Computed values

At the HSE06 level, 2H-MoSSe (P6_3mc, No. 186) shows a theoretical Eg of 0.00 eV. When MoSSe (P3m1) is measured, the optical gap is 1.78 eV (film, 1 layer, 0 K, photoluminescence of the neutral exciton).

According to HSE06, Cr3Sn (Pm-3n, No. 223) has a theoretical Eg of 0.00 eV.

According to r2SCAN-L, Ti3NbCoAl5 (P4mm) has a theoretical Eg of 0.00 eV.

At the HSE06 level, Na3BrI2 (Cm, No. 8) (Cm configuration, 50% heteroatomic pairs) shows a theoretical Eg of 4.67 eV.

At the r2SCAN+D3(BJ) level, C22H15F2O6P (P1) shows a theoretical Eg of 3.74 eV.

At the vdW-DF2 level, Rh2CoGe (I4/mmm, No. 139) shows a theoretical Eg of 0.00 eV.

According to LDA, BaNiGa2 (Cmcm, No. 63) (applied [001]–[010] shear of +2.25%) has a theoretical Eg of 0.00 eV.

According to HSE06, Ni3AuC (Pm-3m) (on the lattice of Ni3AuO) has a theoretical Eg of 0.00 eV.